Calculated properties

formula & space group & case & functional & remark & total magnetic moment per atom [μB/atom] & experiment \\
\hline
Ga3 Gd1 O6 & R3, no. 146 & uniaxial [0001] strain of +2.4% & MGGAC & - & 0.70 & - \\
Mn5Al & P4/mmm & - & HSE06 & doubtful & 1.75 & - \\
Ca1 F6 In1 V1 & P312, no. 149 & uniaxial [0001] strain of -0.75% & HSE06 & - & 0.22 & - \\
Ce1 Ir1 Si3 & I4mm, no. 107 & - & PBEsol+U+SOC & doubtful & 0.03 & - \\
Cl2 F4 Fr1 Ru1 & P$\bar{1}$, no. 2 & - & MS-PBEl & not the ground state & 0.38 & - \\
Mn3Pt & Pm-3m & - & PBEsol & - & 0.40 & - \\
Mn3 Sn1 & Fm$\bar{3}$m, no. 225 & - & r2SCAN+rVV10 & not the ground state & 2.73 & - \\
GdGaO$_3$ (gadolinium orthogallate) & R3c, no. 161 & - & PBEsol+U & - & 1.40 & - \\
Bi1 Er2 Te1 & R$\bar{3}$m, no. 166 & at p = 1.5 GPa & HSE06 & - & 1.51 & - \\
Co2 Ru1 W1 & I$\bar{4}$m2, no. 119 & - & revTPSS & - & 0.51 & - \\
Fe3Ge & Pm-3m & - & HSE06 & - & 2.13 & saturation moment per atom 1.65 μB (cubic L1_2 (ε1), 0 K) \\
Fe1 Ga1 Mg1 & I4mm, no. 107 & - & optB88-vdW & not the ground state & 0.21 & - \\
Br2 Cr1 H4 O2 & C2/m, no. 12 & - & PBEsol+U & - & 0.44 & - \\
Gd2MnCo2 & Immm & - & HSE06 & doubtful: it relaxed to a cell whose proportions differ from the given one's by over 8% & 1.70 & - \\
SmNi2P2 & Fmmm & +3% biaxial strain in the (001) plane & PBEsol & - & 0.00 & - \\
Cd2MnSe3 & P63mc & - & HSE06 & not the ground state & 0.83 & - \\
1T-vanadium(IV) telluride & - & - & r2SCAN+D3(BJ)+SOC & - & 0.43 & - \\
Co1 Lu1 O1 P1 & P4/nmm, no. 129 & - & LDA (VWN) & - & 0.08 & - \\
Mo1 Pt2 Se4 Te2 & P$\bar{3}$m1, no. 164 & - & HISS & - & 0.28 & - \\
L12 CrPt3 & Pm-3m & +1.5% biaxial strain in the (001) plane, other dimensions held & LDA & - & 0.65 & unstrained Cr0.25Pt0.75 (Pm-3m): saturation moment per atom 0.63 μB (spontaneous magnetization) \\
VInO3 & R-3 & - & r2SCAN & - & 0.40 & - \\
Co1 Cu1 Mo6 & Pm$\bar{3}$, no. 200 & - & AM05+SOC & - & 0.10 & - \\
Mn3 Te4 & R$\bar{3}$m, no. 166 & - & r2SCAN+rVV10 & - & 1.86 & - \\
Cu1 Pd5 Ti2 & I4/mmm, no. 139 & under biaxial strain of -1.2% in the (001) plane & HSEsol & - & 0.16 & - \\
Fe2 Mo1 Rh1 & I4/mmm, no. 139 & - & r2SCAN & doubtful & 1.02 & - \\
Tl2VF6 & Fm-3m & +1.6% uniaxial strain along [111] & sX-LDA & - & 0.11 & - \\
Cu3Au-type MnNi$_3$ & - & uniaxial [001] strain of -1% & r2SCAN+rVV10 & - & 1.38 & unstrained MnNi3 (Cu3Au type, Pm-3m): saturation moment per atom 1.1 μB (0 K, ordered) \\
cubic perovskite BaFeO$_3$ & - & +2.4% biaxial strain parallel to (111), zero out-of-plane strain & HSE06 & - & 0.80 & unstrained BaFeO3 (cubic perovskite, Pm-3m): saturation moment per atom 0.7 μB (powder, in a saturating field, magnetisation) \\
Mg1 Mn1 Pt2 & Pmmm, no. 47 & +2.25% [110] uniaxial strain, lateral dimensions fixed & r2SCAN & - & 0.00 & - \\
Co1 Cu3 & R$\bar{3}$m, no. 166 & - & LDA & - & 0.34 & - \\
Ce1 H1 Se1 & P6$_3$/mmc, no. 194 & - & r2SCAN & - & 0.33 & - \\
C2 Hf1 N2 V3 & P3m1, no. 156 & at the lattice parameters of HfTa$_3$C$_2$N$_2$ & SCAN & - & 0.45 & - \\